Compound & Symmetry & System & Functional & Computed smallest direct gap [eV] & experiment \\
\hline
YScO₃ & P3m1 & in the LaScO₃ lattice & PBE & 3.330 & - \\
LiLaTi₂O₆ & I-42m & at 6 gigapascals & r2SCAN & 2.642 & - \\
ordered Sc₀.₆In₀.₄N & I4/mmm & - & PBE0 & 2.123 & - \\
ordered Ga₁.₅Al₀.₅O₃ & R3 & (0001)-plane biaxial strain: +1% & LAK & 4.007 & Ga1.5Al0.5O3 (alloy, monoclinic beta, C2/m): band gap 5.15 eV (film, XPS energy loss onset) \\
Y₄Ti₃SnO₁₄ & R-3m & [1-100], [11-20] shear strain component = +3% & PBEsol & 2.935 & - \\
ordered Ge₀.₂₅Si₀.₇₅O₂ & C2 & uniaxial strain ε = -2.4% along [010] & AM05 & 4.528 & - \\
Rb₆BiAs & P4/mmm & - & HSE03 & 0.414 & - \\
rutile-type ZnF₂ & - & uniaxial strain ε = +3% along [001] & PBE+D3 & 3.388 & unstrained ZnF2 (P42/mnm): band gap 7.0 eV \\
KTlAl2F8 & Cmmm & -1% biaxial strain in the (001) plane & HSE06@PBE & 7.207 & - \\
1T-SnSe₂ & - & - & PBEsol0 & 1.961 & smallest direct gap 1.62 eV (CdI2 type (C6), direct transition, optical absorption) \\
TiO2 & P3121 & - & HSEsol & 4.977 & TiO2 (anatase, I41/amd): smallest direct gap 3.5 eV \\
PbAl₂ZrO₆ & R32 & - & HSE06@PBE & 4.395 & - \\
AgAlO2 & R-3m & - & HSE06@PBE & 3.693 & - \\
ordered In₀.₂₅Ga₀.₆₂₅Al₀.₁₂₅N & P3m1 & (0001)-plane biaxial strain: +1.6% & PBE & 0.628 & - \\
MgO & P63mc & - & r2SCAN & 4.321 & MgO (magnesia, Fm-3m): band gap 7.8 eV \\
ordered Ge₀.₅Si₀.₅O₂ & P6₃ & at 9 gigapascals & PBE0@PBE & 7.309 & - \\